First-principles data

Within r2SCAN meta-GGA, rhombohedral C3 Si2 Zr5 in R-3m is found to have a volume per atom of 15.6 A^3/atom.
Within DFT-LDA, cubic Fe1 Zn6 in Fm-3m is found to have a magnetic moment of 0.12 Bohr magnetons per atom.
Within PET-OMAD-S (machine-learned potential), CaAuAs in P4/nmm is found to have a G_VRH of 27.84 GPa, a Hill-averaged Young's modulus of 72.88 GPa, a total energy with respect to the P-6m2 structure of 108.7 meV atom⁻¹, a VRH Poisson's ratio of 0.309, a longitudinal sound velocity v_l (polycrystalline) of 3.519 km/s and a polycrystalline transverse sound velocity of 1.851 km/s.
hexagonal Ag1 Al3 Ni1 Pt1 Zr3 in P-6 was studied in mBEEF, where its density of states within about 0.2 eV of the Fermi energy equals 0.539 states/eV per atom.
monoclinic C2H12B2N2 in P21/c was studied in r2SCAN+rVV10, where its lattice constant a equals 4.497 Å, its unit cell dimension b equals 6.697 Å, its c equals 9.608 Å, its ρ equals 1.110 g/cm^3, its average nearest-neighbor distance ⟨d_NN⟩ equals 1.113 Å and its angle β between the conventional lattice vectors a and c equals 117.6 deg. In experiments on it, a = 4.576, b = 6.811 Å (single crystal, 100 K, single-crystal diffraction, on the paper's own axes).
Within r2SCAN meta-GGA, rhombohedral Co2 Cu3 Mo3 in R32 is found to have a VRH Poisson's ratio of 0.369, a longitudinal sound velocity v_l (polycrystalline) of 5.489 km/s, a polycrystalline transverse sound velocity of 2.500 km/s and a Debye temperature (elastic) of 356.8 K.
trigonal Cl6 K2 Ru1 in P-3m1 was studied in r2SCAN meta-GGA, where its density of states within about 0.2 eV of the Fermi energy equals 0.475 states/eV per atom and its spin polarization around the Fermi energy equals -100 %.
orthorhombic ordered Sn3Te0.5Se0.5 in Pmm2 (-1.6% biaxial strain parallel to (010)) was studied in DFT (PBEsol), where its lattice constant a equals 4.254 Å, its unit cell dimension b equals 6.055 Å, its c equals 16.73 Å, its ρ equals 7.079 g/cm^3, its average nearest-neighbor distance ⟨d_NN⟩ equals 2.960 Å and its minimum first-shell coordination distance d_min of Sn equals 2.891 Å.